Computed values

According to DFT (PBEsol), ordered W0.6Mo0.4 [Fmmm, orthorhombic] has a longest distance from Mo to its first shell of neighbours of 2.725 Å.
At the PBE0@PBE level, β-Si3N4 [P63/m] (started as P63/m) shows a calculated smallest direct gap of 6.674 eV. Measurements on Si3N4 (cubic spinel, Fd-3m) find a band gap of 4.8 eV (powder, soft X-ray absorption and emission spectroscopy).
At the PBE+U level, the gadolinium palladium germanide Gd4Pd4Ge3 [C2/c, monoclinic] shows a volume of 20.8 Å³/atom.
At the PBEsol+D3 level, NaCl-type InTe shows a density of states within about 0.2 eV of the Fermi level of 0.432 states/eV per atom.